formula; space group; case; method; remark; result; measured
rhombohedral CdZnS₂; R3m, No. 160; Cu(Zn) center, 1 out of 7; revPBE; doubtful: it includes the strain energy of another functional's geometry; substitution energy E_sub 2.03 eV; -
orthorhombic Mg₂HgZnO₄ (010); Amm2, No. 38; d_slab = 15.9 Å; r2SCAN+rVV10; -; E_surf 0.90 J m⁻²; -
hexagonal Al₂SeS; P6₃mc, No. 186; two-dimensional crystal, 2 ML; r2SCAN+D4; -; electron affinity (EA) 4.08 eV; -
monoclinic Al₄As₂PSb; Pm, No. 6; neutral V(P) center, 32-atom supercell; GGA-PBE; doubtful: the moment doesn't fit the electron count, so bands are partly filled on this k-mesh; "total spin magnetic moment of the cell 0.776 μB; highest spin moment of any atom 0.051 μB"; -
monoclinic HfS₃; P2₁/m, No. 11; two-dimensional crystal, 2 ML; HSE06@PBE; -; calculated minimum direct band gap 2.067 eV; HfS3 (monoclinic ZrSe3-type, P21/m): smallest direct gap = 2.3 eV (nanostructure, UV-vis-NIR absorption)
cubic SrF₂ (111); -; d_slab = 10.1 Å; HSE06@PBE; -; calculated energy band gap 8.31 eV; -
orthorhombic Ga₂Al₃P₃As₂; Imm2, No. 44; -; GGA-PBE; -; "unit-cell parameter a 3.959 angstrom; cell length b 19.78 angstrom; cell length c 5.594 angstrom; density ρ 3.511 g/cm3; nearest-neighbor distance averaged over all atoms 2.402 angstrom; min. internuclear distance 2.387 angstrom"; -
KLaTi2O6; I-42m; -; SevenNet-l3i5 (machine-learned potential); -; lowest optical phonon frequency at Γ (imaginary shown as negative) -128.0 cm⁻¹; -
Hf3CN2; P-3m1; P substituting for C, 1 in 4; PET-MAD-S 1.6 (machine-learned potential); -; substitution energy E_sub 1.59 eV; -
tetragonal RuCoPtNi (110); P4mm, No. 99; d_slab = 5.6 Å; r²SCAN; doubtful; work function Φ 4.99 eV; -
B1 ScS (110); -; d_slab = 9.1 Å; optB86b-vdW; -; DOS within ~0.2 eV of E_F 0.755 states/eV per atom; -
tetragonal Cu₃PTe₄; I4̄2m, No. 121; Zn(Cu) center (site 1 of 2), 1 out of 12; GGA-PBEsol; -; DOS within ~0.4 eV of E_F 0.313 states/eV per atom; -
rhombohedral AlCu; R3̄m, No. 166; -; revPBE; -; "DOS within ~0.2 eV of E_F 0.304 states/eV per atom; average Fermi velocity 9.716 10⁵ m/s"; -
orthorhombic PtNiAl₂; Pmn2₁, No. 31; -; PET-OMat-S (machine-learned potential); -; E_f -0.76 eV atom⁻¹; -
monoclinic HfZrO₄ (001); P2₁, No. 4; d_slab = 10.6 Å; GGA-PBE; -; electron affinity (EA) 1.64 eV; -
monoclinic CoPd (100); C2/m, No. 12; d_slab = 13.1 Å; GGA-PBE; -; E_surf 1.54 J m⁻²; -